revPBE predicts that wurtzite SiGe [No. 186] has a volume of 22.4 Å³ per atom. PBE predicts that Nb₄BPTe₂ [No. 164] (under biaxial strain of -0.75% in the (0001) plane) has a volume of 18.0 Å³ per atom. PBEsol predicts that K2Au2Zr2PN3 [Fmm2] has a volume of 23.8 Å³ per atom. PBEsol+D3(BJ) predicts that ε-InSe has a volume of 27.2 Å³ per atom. PET-OMAD-S (machine-learned potential) predicts that sinoite (Si₂N₂O) (pressurized to 4 GPa) has a volume of 11.6 Å³ per atom. Experimentally, Si2N2O (Cmc21) at ambient pressure has a volume of 11.82 Å³/atom (diffraction). PET-OMAD-S (machine-learned potential) predicts that AuAsO₂ [No. 166] has a volume of 14.3 Å³ per atom. vdW-DF-cx gives NaBiS₂ [No. 123] a volume of 23.3 Å³ per atom. PBEsol predicts that TaNb₃N₄ [No. 187] has a volume of 10.6 Å³ per atom. LDA predicts that NaBrF [No. 139] has a volume of 17.9 Å³ per atom. PET-OMat-S (machine-learned potential) gives Fe₂CoPd [No. 65] (under biaxial strain of +1% in the (010) plane) a volume of 12.8 Å³ per atom. PBEsol gives beta-Co (pressurized to 5 GPa) a volume of 10.3 Å³ per atom. As measured, Co (Fm-3m) at ambient pressure has a volume of 11.13 Å³/atom (291 K, diffraction). CHGNet 0.3.0 (machine-learned potential) predicts that CaCu5-type LaNi5 [P6/mmm] (+1% biaxial strain in the (0001) plane) has a volume of 14.3 Å³ per atom. Measurements on unstrained LaNi5 (P6/mmm) find a volume of 14.46 Å³/atom (diffraction). SevenNet-l3i5 (machine-learned potential) predicts that Mg₃ZnO₄ [No. 166] (pressurized to 6 GPa) has a volume of 9.4 Å³ per atom. PET-OMat-S (machine-learned potential) predicts that Cu2OSe [C2] has a volume of 15.3 Å³ per atom. LDA predicts that ScCu₂InO₄ [No. 12] has a volume of 12.9 Å³ per atom. PBE gives ZrSiO₄ [No. 26] a volume of 17.6 Å³ per atom. Measurements on ZrSiO4 (I41/amd) find a volume of 10.95 Å³/atom (diffraction). PBE+U predicts that KBa4V3O12 [Im-3m] has a volume of 14.1 Å³ per atom. PBEsol predicts that Ba₂ZrTiO₆ [No. 123] (ε_[110] = +1.6%, uniaxial) has a volume of 13.7 Å³ per atom. PBE+D3(BJ) predicts that orthorhombic GeS₂ has a volume of 25.1 Å³ per atom. In experiments on it, the volume is 24.82 Å³/atom (diffraction). PBE predicts that ScInSi₂O₇ [No. 15] has a volume of 12.1 Å³ per atom. PET-OMAD-S (machine-learned potential) gives PbBi2Te4 [I-4m2] a volume of 35.1 Å³ per atom. PBE+U gives Sr₃Ir₂NiO₉ [No. 194] a volume of 13.0 Å³ per atom. PBE gives Hg₅S₂Se₂Te [No. 119] (Imm2 site ordering, fraction of unlike pairs = 57%) a volume of 30.6 Å³ per atom. Stillinger-Weber (force field) predicts that Hg2STe [R3m] (-0.75% uniaxial strain along [11-20]) has a volume of 28.9 Å³ per atom. PBE predicts that MgAl₂PbO₆ [No. 123] has a volume of 10.6 Å³ per atom. r2SCAN predicts that Ni₂Ga₃ [No. 164] has a volume of 13.6 Å³ per atom. In experiments on it, the volume is 13.89 Å³/atom (diffraction). PET-OMat-S (machine-learned potential) predicts that TaNbCN [No. 25] (ε_[010] = -1%, uniaxial) has a volume of 11.3 Å³ per atom. PET-MAD-S 1.6 (machine-learned potential) predicts that low cristobalite (SiO₂) has a volume of 14.4 Å³ per atom. As measured, it has a volume of 14.36 Å³/atom (301 K, diffraction). r2SCAN+rVV10 predicts that LaInPb [I41md] has a volume of 31.3 Å³ per atom. PBE+D3(BJ) gives WSnS₄ [No. 187] a volume of 19.5 Å³ per atom. PBEsol predicts that YScTa2O8 [P2] (+0.8% biaxial strain in the (001) plane) has a volume of 12.2 Å³ per atom. MACE-MPA-0 (machine-learned potential) predicts that Fe₂Co₃Ni₃ [No. 99] (under biaxial strain of +1.5% in the (001) plane) has a volume of 11.4 Å³ per atom.